Computed values

We ran PBEsol on rhombohedral zirconium titanium germanide ZrTiGe [R3m, rhombohedral] and found that its bulk modulus B is 104 GPa.
We ran PBEsol on Ga3Sb2As [I-4m2] and found that its atomic volume is 26.6 Å³ per atom.
When cubic Ca-Pb compound CaPb3 [Pm-3m, cubic] is calculated with PET-OMAD-S (machine-learned potential), the bulk modulus B is 41 GPa.
We ran rSCAN on trigonal ZrSiC2 [P3m1, trigonal] (remark: doubtful) and found that its CBM effective mass is 0.26 m_e.
We ran Tersoff (force field) on wurtzite ZnO [P63mc] and found that its atomic volume is 11.8 Å³ per atom. Experiment gives it a volume of 11.90 Å³/atom (293 K, diffraction).
When tetragonal Ta-Ir-Rh compound TaIrRh2 [P4/mmm, tetragonal] is calculated with PBEsol, the bulk modulus B is 315 GPa.
We ran PET-OMAD-S (machine-learned potential) on 6H-SiC [P63mc, hexagonal] (input structure: variant 1 in space group P63mc) (remark: doubtful: the k-mesh, or the interpolation on it, may be too coarse) and found that its average lattice thermal conductivity at 300 K is 364.3 W m-1 K-1, its lattice thermal conductivity κL along c at 300 K is 281.0 W m-1 K-1 and its average lattice thermal conductivity of the isotopically pure crystal at 300 K is 410.1 W m-1 K-1. Measurements on it find a thermal conductivity of 4.9 W/(cm K) (6H, 298 K) and a thermal conductivity of 273 W/(m K) (6H, single crystal, along c, 300 K, semi-insulating).
We ran PET-OMat-S (machine-learned potential) on 9R Li (+3.38% shear, axes [11-20] and [0001]) and found that its strain energy is 0.291 meV per atom and its shear stress component is 0.122 GPa.
When alpha-AlH3 (5 GPa) is calculated with GW (G0W0 from PBE), the calculated bandgap energy is 4.70 eV. In experiments on AlH3 (R-3c) at ambient pressure, the optical gap is 3.72 eV (powder, UV-vis diffuse reflectance absorption edge).
We ran PBEsol on tetragonal ordered K0.5Na0.5Br [P4/mmm, tetragonal] and found that its atomic volume is 31.1 Å³ per atom.
We ran PBE on rock-salt LiCl and found that its atomic volume is 17.1 Å³ per atom. When LiCl (Fm-3m) is measured, the volume is 17.00 Å³/atom (diffraction).
When rhombohedral ordered In0.5Al0.5N [R-3m, rhombohedral] is calculated with r2SCAN, the atomic volume is 10.4 Å³ per atom.
We ran HSE06@PBE on fluorite-type SrCl2 [Fm-3m, cubic] and found that its calculated bandgap energy is 6.70 eV. In the lab, it shows a band gap of 7.5 eV.
When cubic silver gold germanide Ag2AuGe [F-43m, cubic] (lattice parameters set to Li2AuGe values) is calculated with r2SCAN, the average nearest-neighbor distance is 2.672 Å and the mean bond length between the Ag site and its 8 nearest neighbours is 2.672 Å.
We ran PET-OMAD-S (machine-learned potential) on cubic ruthenium osmium silicide RuOs3Si4 [Im-3m, cubic] and found that its aggregate shear-wave velocity VS is 3.149 km/s and its Debye temperature derived from elastic moduli is 450.4 K.
We ran PBEsol on wurtzite AlN [P63mc] and found that its second-order elastic constant C33 is 356.2 GPa, its second-order elastic constant C44 is 112.0 GPa, its polycrystalline Poisson's ratio ν (Hill average) is 0.251, its empirically estimated Vickers hardness is 18.16 GPa, its longitudinal wave velocity of the polycrystalline aggregate is 10.54 km/s and its aggregate shear-wave velocity VS is 6.077 km/s. As measured, it has a C33 of 395 GPa (wurtzite), a C44 of 125 GPa (wurtzite, 298 K), a Poisson's ratio of 0.25 (ceramic, hot-pressed), a Knoop hardness of 1230 kgf/mm² (hexagonal, load 1 kgf), a longitudinal speed of sound of 10800 m/s and a transverse speed of sound of 6333 m/s (wurtzite).